Simulation summary

cubic VAu$_3$Se$_4$ (space group No. 215), substitutional Cl impurity at the Se site, 1 in 16 by HSE06 hybrid DFT (remark: doubtful: the moment doesn't fit the electron count, so bands are partly filled on this k-mesh) -> calculated largest energy gap near the Fermi level 1.182 eV, calculated energy gap between occupied and unoccupied states 0.000 eV, total spin moment m$_s$ of the cell 1.5 μB, maximum atom-resolved spin moment 1.861 μB
enargite-type copper selenophosphate, substitutional Sc impurity at the Cu site (site 1 of 2), 1 in 12 by HSE06 hybrid DFT -> calculated largest energy gap near the Fermi level 1.223 eV, calculated energy gap between occupied and unoccupied states 1.223 eV; vs measured: undoped Cu3PSe4 (Pmn21): band gap 1.4 eV (powder, 295 K, diffuse reflectance)
monoclinic PaCs$_2$F$_7$ (space group No. 15) by PBEsol0 -> calculated largest energy gap near the Fermi level 7.153 eV, calculated energy gap between occupied and unoccupied states 7.153 eV
trigonal GaRbSbH (space group No. 156) by HISS -> calculated largest energy gap near the Fermi level 1.738 eV, calculated energy gap between occupied and unoccupied states 1.738 eV